- Cd4Te3Se (space group P-43m, cubic), +1% biaxial strain in the (111) plane, other dimensions held: revPBE computed smallest direct gap 0.511 eV
- In2AlAs3 (space group P3m1), on the lattice of In2AlSb3: HSE06 hybrid DFT (remark: doubtful: the run may have ended in a false, metastable or unconverged electronic or spin state) computed smallest direct gap 0.170 eV
- MgTaNbO6 (space group P-42_1m, tetragonal), -2.4% uniaxial strain along [001], other dimensions held: optB86b-vdW computed smallest direct gap 2.498 eV
- Ba2BiSbO6 (space group C2/m): GGA-PBE computed smallest direct gap 2.568 eV
- orthorhombic InS (space group Pnnm), at 1 GPa: PBE0@PBE computed smallest direct gap 2.737 eV [expt.: InS (orthorhombic, Pnnm) at ambient pressure: smallest direct gap 2.58 eV (single crystal, 10 K, optical absorption)]
- AlSb (space group F-43m): GW (G0W0@PBE) computed smallest direct gap 2.205 eV [expt.: smallest direct gap 2.2 eV]
- sphalerite zinc selenide, on the lattice of MnSe: r2SCAN meta-GGA computed smallest direct gap 1.316 eV [expt.: unstrained ZnSe (cubic, F-43m): band gap 2.6 eV]
- TaF5 (tantalum pentafluoride) (space group I4/m, tetragonal): HSE06@PBE computed smallest direct gap 7.587 eV
- GeSiN2O (space group Cm), -2.25% biaxial strain in the (001) plane, other dimensions held: HSE06@PBE computed smallest direct gap 5.288 eV
- MgZn2O3 (space group Cm, monoclinic), +3.6% biaxial strain in the (100) plane: mBJ computed smallest direct gap 3.132 eV [expt.: MgZn2O3 (alloy, P63mc): band gap 3.99 eV (film, optical transmission)]
- Na2SrV4O12 (space group P4/nbm), +3% uniaxial strain along [110]: GGA-PBEsol computed smallest direct gap 3.000 eV
- BSb, sheet, +2.4% biaxial strain in its plane: HSE06 hybrid DFT computed smallest direct gap 0.646 eV
- CdHg3Zn2S6 (space group P3m1, trigonal): GGA-PBEsol (remark: doubtful: the gap is so narrow that the bands may be crossed or inverted) computed smallest direct gap 0.097 eV
- HfZrO4 (HZO) (space group Pmmn, orthorhombic), +1% uniaxial strain along [010]: HSE06@PBE computed smallest direct gap 6.173 eV
- WMo3S8 (space group Pmm2, orthorhombic): PBE+D3(BJ) computed smallest direct gap 1.415 eV
- GaAl2N3 (space group P3m1, trigonal): WC computed smallest direct gap 3.078 eV [expt.: GaAl2N3 (alloy, P63mc): band gap 4.87 eV (film, optical transmittance and reflectance)]
- ZrS2 (zirconium disulfide) (space group P-3m1, trigonal): r2SCAN+rVV10 computed smallest direct gap 1.806 eV
- rutile germanium dioxide (space group P4_2/mnm, tetragonal), +0.8% biaxial strain in the (001) plane: DFT-LDA (remark: doubtful) computed smallest direct gap 1.883 eV [expt.: unstrained GeO2 (rutile, P42/mnm): band gap 4.68 eV (10 K, optical absorption)]
- ZrHfPtSe6 (space group R3, rhombohedral): mBJ computed smallest direct gap 1.268 eV
- cubic perovskite silver tantalate: GW (G0W0@PBE) computed smallest direct gap 3.523 eV
- LaAgOS (lanthanum silver oxysulfide) (space group I-4m2, tetragonal): HSE06 hybrid DFT computed smallest direct gap 2.620 eV
- SiCO4 (space group P2, monoclinic), -3.6% biaxial strain in the (010) plane, other dimensions held: HSE06@PBE computed smallest direct gap 9.097 eV
- GeSnS2Se2 (space group P3m1, trigonal): GGA-PBEsol (remark: doubtful: the gap is so narrow that the bands may be crossed or inverted) computed smallest direct gap 0.522 eV
- KLiTa2O6 (space group R32, rhombohedral): GGA-PBEsol computed smallest direct gap 2.580 eV